Calculated properties

rhombohedral Ge2Bi2Se5 (R3m) by r2SCAN+rVV10 -> average volume per atom 26.6 Å³ per atom
MgPbP2 (I-42d) by PBEsol -> formation enthalpy -0.07 eV atom⁻¹
monoclinic ZnCd2MgTe4 (Cm) by PBEsol -> electron band mass 0.09 m_0
monoclinic NbOClBr2 (C2), [100] axis strained uniaxially by -1.6% by r2SCAN+D3(BJ) -> average volume per atom 24.9 Å³ per atom
triclinic BiInCs2IBr5 (P1) by HSE06 -> calculated band gap Eg 1.15 eV
Hf2SiO (P63/mmc) by PBEsol -> DOS within ~0.2 eV of EF 0.279 states/eV per atom
AgBiOSe (P4/nmm), +3% biaxial strain in the (110) plane, other dimensions held by MN12-SX -> calculated band gap Eg 1.02 eV [experiment: unstrained AgBiOSe (P4/nmm): band gap 0.95 eV (powder, diffuse reflectance)]
SrPdZn4 (F-43m) by SevenNet-0 (machine-learned potential) -> average volume per atom 18.3 Å³ per atom
monoclinic PbBaC4N4S4 (C2) by TASK -> calculated band gap Eg 4.09 eV
rhombohedral GaNaSe2 (R-3m) by r2SCAN -> formation enthalpy -0.88 eV atom⁻¹
Y3In3Bi2O14 (C2) by r2SCAN -> ρ 7.061 g/cm3, average nearest-neighbor distance 2.129 angstrom, lattice parameter a 10.50 angstrom, lattice parameter b 7.443 angstrom, c lattice constant 7.542 angstrom, β angle of the conventional unit cell 90.93 deg
cubic CdCaNaSb (F-43m), keeping the NaCaCdBi lattice by HSE06 -> average nearest-neighbor distance 3.345 angstrom, mean bond length between the Sb site and its 8 nearest neighbours 3.345 angstrom
tetragonal NiIrGe (P4/nmm) by PBEsol -> ab-plane ρ × λ 11.70 10⁻¹⁶ Ω m², c-axis resistivity scaling figure of merit (ρ0λ) 9.070 10⁻¹⁶ Ω m², Poisson's ratio (Hill) 0.434
tetragonal RuHf2Ta2 (I4/mmm) by PBEsol -> ab-plane ρ × λ 6.583 10⁻¹⁶ Ω m², Poisson's ratio (Hill) 0.321, polycrystalline P-wave velocity 4.015 km/s, isotropic aggregate VS 2.060 km/s, θD from the mean sound velocity 261.3 K
VP (I41md) by PBEsol -> average volume per atom 12.9 Å³ per atom [experiment: VP (P63/mmc): volume 13.62 Å³/atom (diffraction)]
rhombohedral Lu4Ba3O9 (R-3) by DD-r2SCANH -> calculated band gap Eg 6.02 eV [experiment: Lu4Ba3O9 (R3): band gap 5.64 eV (powder, diffuse reflectance)]
AlGa3Se6 (P1) by B3LYP -> calculated Eg^dir 2.192 eV, Voigt–Reuss–Hill shear modulus 19.96 GPa, VRH-averaged elastic modulus E 48.03 GPa, Poisson's ratio (Hill) 0.203, polycrystalline P-wave velocity 3.521 km/s, isotropic aggregate VS 2.149 km/s
rhombohedral Pd3Al (R-3m) by HSE06 -> average volume per atom 14.5 Å³ per atom
rhombohedral ZnMg4SSe4 (R3m) by SCAN+rVV10 -> calculated band gap Eg 2.48 eV
hexagonal Pt2B (P63/mmc), +2.25% (0001) biaxial strain by PET-OMat-S (machine-learned potential) (remark: without LO-TO splitting) -> ω_max(Γ) 424 cm^-1
MnRe3Ga4Si4 (I4mm), +3% uniaxial strain along [110] by r2SCAN -> min. optical phonon freq. at Γ (imag. as negative) 101.5 cm^-1
rhombohedral Ga3GdO6 (R3), +2.4% uniaxial deformation along [0001], cell otherwise fixed by HSE06 -> min. optical phonon freq. at Γ (imag. as negative) 126.0 cm^-1
trigonal Sr3SeTe2 (P-3m1) by PBEsol -> formation enthalpy -1.84 eV atom⁻¹
NiAl2 (Cmcm) by BEEF-vdW -> DOS within ~0.2 eV of EF 0.450 states/eV per atom